Computed values

[LDA] HfZrTiSe6 (space group R3, rhombohedral): average volume per atom = 22 Å³ per atom
[PET-OMAD-S (machine-learned potential)] CaZn2Sb2 (space group P-3m1, trigonal), at 1 GPa: average volume per atom = 24 Å³ per atom [experiment: CaZn2Sb2 (P-3m1) at ambient pressure: volume 25.50 Å³/atom (diffraction)]